Simulation summary

compound, symmetry, case, experiment, method, volume [Å³ per atom]
niobium iron antimonide NbFeSb, No. 186, -, -, SevenNet-0 (machine-learned potential), 17.2
hafnium nickel gallium nitride Hf₄NiGaN₂, No. 187, -, -, DFT-PBEsol, 14.5
alpha-PbO2, Pbcn, -, volume = 13.49 Å³/atom (diffraction), DFT (r2SCAN), 13.8
RbLiGeF₆, No. 149, +3% isotropic strain within the (11-20) plane, -, hybrid DFT (HSE06), 16.4
tungsten aluminum oxide WAlO₄, No. 113, -, WAlO4 (C2/m): volume = 9.78 Å³/atom (diffraction), DFT-PBEsol, 10.1
Au₄CuGa intermetallic, No. 65, -, -, DFT-PBEsol, 15.7
Pd₄Cu₃Pb intermetallic, No. 139, -, -, PET-MAD-S 1.6 (machine-learned potential), 14.7
Heusler MnCo₂Sn, -, under uniaxial strain of +3% in the [110] direction, unstrained MnCo2Sn (Fm-3m): volume = 13.57 Å³/atom (diffraction), DFT (r2SCAN), 13.4